DFT results

DFT-LDA run on iron(III) chloride (P1, no. 1) finished: largest spin moment on one atom = 3.731 μB; vs experiment: FeCl3 (rhombohedral): ordered moment 4.3 μB (for Fe, neutron diffraction)
r²SCAN+D3(BJ) run on (11-20) SrBeAsH surface (P3m1, no. 156), 5.9-Å-thick slab finished: calculated band gap = 1.22 eV
HSE06+D3 run on GaS (R-3m), Pb substituting for S, 1 in 14 finished: calculated widest gap near the Fermi level = 0.825 eV, calculated gap between filled and empty levels = 0.825 eV; vs experiment: GaS (3-layer polytype, R-3m): band gap 2.55 eV (film, room-temperature photoluminescence)
GGA-PBEsol run on Ba2Pt5Si (I4mm, no. 107), indium substitutional on silicon (InSi), 1 of 4 replaced finished: density of states within about 0.4 eV of the Fermi level = 0.388 states/eV per atom
GGA-PBEsol run on WPt2Ni, (100) film, about 10 Å thick ({110} on the underlying tetragonal axes), with Pd for the outermost Ni finished: work function = 5.39 eV
HSE run on Sr4PtAg (P4/mmm, no. 123), neutral interstitial platinum (Pt_i), calculated in a cell of 24 atoms finished: density of states within about 0.4 eV of the Fermi level = 0.460 states/eV per atom
r²SCAN-L run on BaInAs (Pnma) (remark: doubtful: it includes the strain energy of another functional's geometry) finished: formation energy = -0.95 eV per atom
GGA-PBEsol run on (10-10) UIrSn surface (P-62m, no. 189), 6.3-Å-thick slab finished: mean distance to the nearest neighbour = 2.733 Å, distance between the film's outermost nuclei = 4.785 Å, shortest distance between two atoms = 2.673 Å
MACE-MPA-0 (machine-learned potential) run on (10-11) barium disilicide surface (P6/mmm, no. 191), 11.6-Å-thick slab finished: surface energy = 0.39 J/m²
HSE run on LaIn2ScO6 (P1, no. 1) finished: formation energy = -2.61 eV per atom
GGA-PBEsol run on CaPt2In (P63/mmc, no. 194) finished: density of states within about 0.2 eV of the Fermi level = 0.406 states/eV per atom, shear modulus (Hill average) = 39.15 GPa, Young's modulus (Hill average) = 104.8 GPa, elastic constant C11 = 175.2 GPa, elastic constant C12 = 106.7 GPa, elastic constant C13 = 68.96 GPa
r²SCAN run on Y8CP3S4 (R-3m, no. 166), lutetium substitutional on yttrium (LuY) (next to 1 C, 2 P and 3 S), 1 of 16 replaced finished: substitution energy = 0.23 eV
DFT-LDA run on Mo3Si5C8 (R3m, no. 160) (remark: doubtful: it includes the strain energy of another functional's geometry) finished: formation energy = 0.16 eV per atom
r²SCAN+rVV10 run on HgZnSSe (P2221, no. 17) finished: calculated widest gap near the Fermi level = 0.584 eV, calculated gap between filled and empty levels = 0.584 eV
LDA (VWN) run on In2Al4As3Sb3 (P1), Sn substituting for As (next to 3 Al and 1 In), 1 in 6 finished: calculated gap between filled and empty levels = 0.000 eV
MS-B86bl run on W3MoSSe7 (Cm, no. 8), neutral molybdenum-on-tungsten antisite (MoW) (next to 6 Se), pure-element reservoirs, 24-atom supercell (remark: doubtful: it includes the strain energy of another functional's geometry) finished: formation energy = -0.40 eV